DFT results

## brownmillerite Ba2In2O5, +2% biaxial strain in the (001) plane
DD-PBE0+SOC results
computed lowest direct bandgap: 2.666 eV
measured: Ba2In2O5 (Ima2): optical gap 2.94 eV (at an unstated temperature, by diffuse reflectance spectroscopy, on a polycrystal)

## B-Ta2O5, -1.5% biaxial strain in the (001) plane
DFT (PBEsol) results
computed lowest direct bandgap: 3.457 eV
measured: unstrained Ta2O5 (Amm2): band gap 4.0 eV (powder, diffuse reflectance)

## GaPSe4 (space group P-42c)
TPSSh results
computed lowest direct bandgap: 2.666 eV

## RbGaSbH (space group P3m1)
DD-RSH-CAM results
computed lowest direct bandgap: 1.365 eV

## ordered Hf0.5Ti0.5GeO4 (space group Cmmm)
DD-PBE0 results
computed lowest direct bandgap: 3.222 eV

## Hf2N2Se (space group P63/mmc), +0.75% biaxial strain in the (0001) plane
DFT (r2SCAN) results
computed lowest direct bandgap: 2.140 eV

## CsZnBiF6 (space group P312)
DFT (r2SCAN) results
computed lowest direct bandgap: 5.226 eV

## Ba2TlTaO6 (space group Fm-3m), +1.6% uniaxial strain along [001], other dimensions held
DFT (LDA) results
computed lowest direct bandgap: 2.514 eV

## K2BaMo2O8 (space group R-3m), -1% uniaxial strain along [1-100]
hybrid DFT (HSE06) results
computed lowest direct bandgap: 6.129 eV

## SnSi7 (space group P-4m2), -1.2% biaxial strain in the (001) plane
hybrid DFT (HSE06) results
computed lowest direct bandgap: 0.954 eV

## Sn2HfSiO6 (space group R3), -1% biaxial strain in the (0001) plane
evGW0@r²SCAN results
computed lowest direct bandgap: 4.840 eV

## hexagonal diamond Si (space group P63/mmc), +1% uniaxial strain along [0001]
hybrid DFT (HSE06) results
computed lowest direct bandgap: 1.818 eV
measured: unstrained Si (Fd-3m): smallest direct gap 3.4 eV (298 K, at Γ)

## PdSiS3 (space group C2/m), -0.75% uniaxial strain along [010]
TASK results
computed lowest direct bandgap: 1.818 eV

## K4Na2AsBi (space group P-6m2)
hybrid DFT (HSE06) results
computed lowest direct bandgap: 0.399 eV

## Ga2PAs (space group P21/m)
GAM results
computed lowest direct bandgap: 0.717 eV
measured: GaP0.5As0.5 (alloy, F-43m): smallest direct gap 2.04 eV (polycrystal, 1e+17 carriers per cm³, 300 K, electroreflectance)

## In2SSe2 (space group C2/m)
hybrid DFT (HSE06) results
computed lowest direct bandgap: 1.336 eV